Computed values

crystal, space group, method, volume [Å³ per atom], measured
ZrSiO4, F-43m, SevenNet-0 (machine-learned potential), 24.0, ZrSiO4 (I41/amd): volume 10.95 Å³/atom (diffraction)
ordered In0.5Ga0.5Te, "P-6m2, #187", PBE+D3(BJ), 32.6, -